Calculated properties

| Crystal | Space group | Case | lab value | Method | Remark | Result |
|---|---|---|---|---|---|---|
| CsMg₂Cd₂As₃ | Pmmm | - | - | r2SCAN meta-GGA | - | electron band mass 0.13 m₀ |
| Heusler Co₂MnGa | - | +1.6% [110] uniaxial strain, lateral dimensions fixed | unstrained Co2MnGa (L21, Fm-3m): ordered moment 3 μB (for Mn) | r2SCAN meta-GGA | - | mean density of states in a window of roughly ±0.2 eV centred on E_F 0.729 states/eV per atom; average band velocity magnitude at E_F 2.265 10⁵ m/s; spin polarization ratio near the Fermi energy 6.50 %; maximum local spin moment 3.046 μ_B; energy relative to the unstrained structure 3.444 meV/atom; uniaxial normal stress (compression negative) 5.447 GPa |
| CoZnSb | F-43m | - | - | HSE06 hybrid DFT | - | elastic stiffness constant C44 44.04 GPa; isotropic Poisson ratio (VRH) 0.339; polycrystalline longitudinal sound velocity 4.653 km/s; polycrystalline shear wave velocity 2.296 km/s; elastic Debye temperature θ_D 301.1 K |
| pyrite-type zinc dioxide | - | (001) in-plane biaxial strain of +3%, no out-of-plane cell relaxation | - | PET-OMat-S (machine-learned potential) | - | frequency of the lowest Γ-point optical mode (negative values denote imaginary frequencies) 111.0 cm⁻¹ |
| BaPbS₂ | Pm | - | - | AM05 | - | enthalpy of formation -1.28 eV atom⁻¹ |
| Sc₂BiO₂ | I4/mmm | using the Y₂BiO₂ cell parameters | - | r2SCAN meta-GGA | - | frequency of the lowest Γ-point optical mode (negative values denote imaginary frequencies) -37.44 cm⁻¹ |
| Hf2ZrNi4Sb4 | I-42m | - | - | HSE06 hybrid DFT | - | unit cell dimension a 6.039 Å; cell length c 11.92 Å; density 8.938 g/cc; average nearest-neighbour interatomic distance 2.580 Å; mean Hf–neighbor distance (4 nearest neighbors) 2.578 Å |
| SrPdPt₂O₆ | Cmmm | - | - | SCAN | - | computed minimum direct band gap 0.444 eV |
| Sn4PbGeSi2 | Cm | +1.5% biaxial strain in the (001) plane | - | r2SCAN meta-GGA | - | frequency of the lowest Γ-point optical mode (negative values denote imaginary frequencies) 26.59 cm⁻¹ |
| ScRhCuZn | F4̄3m | - | - | LAK | - | mean density of states in a window of roughly ±0.2 eV centred on E_F 0.559 states/eV per atom; average band velocity magnitude at E_F 5.297 10⁵ m/s |
| Ga₂AlPAs₂ | I4̄m2 | - | - | r2SCAN meta-GGA | without LO-TO splitting | ω_max(Γ) 396 cm⁻¹ |
| Be₃Mg₂CdSe₆ | C2 | - | - | r2SCAN meta-GGA | - | mean Mg–neighbor distance (4 nearest neighbors) 2.542 Å; mean Cd–neighbor distance (4 nearest neighbors) 2.614 Å |
| ordered Cd₀.₇₅Hg₀.₂₅F₂ | Pm | - | - | r2SCAN meta-GGA | - | static relative permittivity 12.3 |
| 1T-stannic selenide | - | - | volume 25.64 Å³/atom (diffraction) | r2SCAN+rVV10 | - | atomic volume 26.3 A^3/atom |
| CdPtSn2O6 | Cmmm | at 3 GPa | - | rev-vdW-DF2 | - | mean density of states in a window of roughly ±0.2 eV centred on E_F 0.077 states/eV per atom |
| Ga₂InAsS₃ | Cm | - | - | HSE06 hybrid DFT | - | computed minimum direct band gap 1.598 eV |
| Ti₅Rh | P4/mmm | - | - | DFT (PBEsol) | - | elastic stiffness constant C33 158.1 GPa; elastic stiffness constant C44 79.81 GPa; ħω_p (directional average) 4.362 eV; in-plane Drude plasma frequency 5.058 eV; c-axis unscreened plasma energy 2.436 eV; direction-averaged ρλ 8.119 10⁻¹⁶ Ω m² |
| ZnNb₂B₆ | P6/mmm | - | - | DFT-LDA | - | enthalpy of formation -0.41 eV atom⁻¹ |
| CuAgZnGeS₄ | I4̄ | - | - | GAM | - | frequency of the lowest Γ-point optical mode (negative values denote imaginary frequencies) 59.45 cm⁻¹ |
| BaSrAl4O8 | P-31m | - | - | HSE06 hybrid DFT | - | computed E_g 6.21 eV |
| IrCu3 | Pm-3m | - | - | SevenNet-0 (machine-learned potential) | - | shear modulus (VRH average) 61.99 GPa; Hill Young's modulus E_H 167.8 GPa; elastic stiffness constant C11 229.6 GPa; elastic stiffness constant C12 170.7 GPa; elastic stiffness constant C44 101.5 GPa; isotropic Poisson ratio (VRH) 0.353 |
| LiScIrSb | F4̄3m | - | - | DFT (PBEsol) | - | bulk modulus B 132 GPa |
| MgMn₂NAs | Cmcm | - | - | SOGGA | doubtful: it includes the strain energy of another functional's geometry | enthalpy of formation -0.42 eV atom⁻¹ |
| InAl₃Sb₂As₂ | Cm | under biaxial strain of -0.8% in the (010) plane | - | r2SCAN+D4 | - | atomic volume 26.8 A^3/atom |
| CdMnSn | P4/nmm | - | - | rVV10 | not the ground state | enthalpy of formation 0.17 eV atom⁻¹ |
| ordered Mg₀.₂₅Cd₀.₇₅O | P4̄3m | - | - | DFT (PBEsol) | without LO-TO splitting | ω_max(Γ) 490 cm⁻¹ |
| SrYAl4 | I-4m2 | - | - | HSE06 hybrid DFT | - | computed E_g 0.00 eV |
| InGa₅PBi₅ | P3m1 | - | - | DFT (PBEsol) | - | elastic stiffness constant C33 91.77 GPa; elastic stiffness constant C44 17.30 GPa; isotropic Poisson ratio (VRH) 0.303; polycrystalline longitudinal sound velocity 3.169 km/s; polycrystalline shear wave velocity 1.685 km/s; elastic Debye temperature θ_D 179.3 K |
| Pt₄Ni | C2/m | - | - | r2SCAN meta-GGA | - | mean density of states in a window of roughly ±0.4 eV centred on E_F 0.964 states/eV per atom; spin polarization ratio near the Fermi energy -5.78 %; maximum local spin moment 1.108 μ_B |
| MgYNi₂Si₂ | P3̄m1 | - | - | PET-OMat-S (machine-learned potential) | - | atomic volume 15.8 A^3/atom |
| TiAl4 | I4/m | - | - | HSE06 hybrid DFT | - | mean density of states in a window of roughly ±0.2 eV centred on E_F 0.460 states/eV per atom |
| ordered Mg₀.₅Zn₀.₅O | R3m | 4 GPa | Mg0.5Zn0.5O (alloy): band gap 4.5 eV (film, metastable solid solution) | vdW-DF | - | computed E_g 2.00 eV |